Q: What does PBE+D3(BJ) give for WSSe (space group Cm, monoclinic) (+0.8% biaxial strain in the (100) plane)?
A: The mean atomic volume is 18.9 Å3/atom.

Q: What does PBE+D3(BJ) give for LiKO$_8$Cl$_2$ (space group R-3m, rhombohedral) (at 5 GPa)?
A: The mean atomic volume is 11.6 Å3/atom.

Q: What does EAM (force field) give for WMo3 (space group C2/m)?
A: The mean atomic volume is 15.8 Å3/atom.

Task: estimate the SevenNet-0 (machine-learned potential) result for hafnium titanate (HfTiO$_4$) (space group I-4m2, tetragonal).
Answer: mean atomic volume 13.0 Å3/atom

Q: What does DFT-PBE give for C40 Sn$_2$Hf (+2.4% biaxial strain in the (0001) plane)?
A: The mean atomic volume is 23.6 Å3/atom.

Task: estimate the DFT-PBE result for Ta2HfNbCo6Al2 (space group P3m1).
Answer: mean atomic volume 13.5 Å3/atom

Q: What does DFT-PBE give for Cs$_2$Rb$_2$PCl (space group R-3m, rhombohedral)?
A: The mean atomic volume is 48.5 Å3/atom.

Task: estimate the GFN1-xTB (tight binding) result for TiWSSe$_3$ (space group P3m1, trigonal).
Answer: mean atomic volume 18.2 Å3/atom

Q: What does DFT-PBE give for LaBiAl2O6 (space group P-3m1)?
A: The mean atomic volume is 13.5 Å3/atom.

Task: estimate the DFT-PBEsol result for InSbPAs (space group Pmm2, orthorhombic).
Answer: mean atomic volume 22.3 Å3/atom

Q: What does DFT-PBEsol give for the magnesium manganese telluride MgMnTe$_2$ (space group P3m1, trigonal)?
A: The mean atomic volume is 32.0 Å3/atom.

Task: estimate the DFT-PBE result for CuCr2O4 (space group Fd-3m) (+1.5% biaxial strain in the (111) plane).
Answer: mean atomic volume 10.6 Å3/atom
Measurements on unstrained CuCr2O4 (I41/amd) find a volume of 10.10 Å³/atom (293 K, diffraction).

Q: What does optB88-vdW give for B$_2$NAs (space group Cmm2, orthorhombic)?
A: The mean atomic volume is 14.2 Å3/atom.

Q: What does DFT-PBE give for Hf2Ta3C5 (space group R-3m) (at 4.5 GPa)?
A: The mean atomic volume is 11.5 Å3/atom.

Task: estimate the MACE-MPA-0 (machine-learned potential) result for the gallium aluminum phosphide GaAlP$_2$ (space group P3m1, trigonal).
Answer: mean atomic volume 20.9 Å3/atom

Q: What does MACE-MPA-0 (machine-learned potential) give for metallic silver (Ag) (+3% uniaxial strain along [110])?
A: The mean atomic volume is 18.2 Å3/atom.
As measured, unstrained Ag (Fm-3m) has a volume of 17.05 Å³/atom (293 K, diffraction).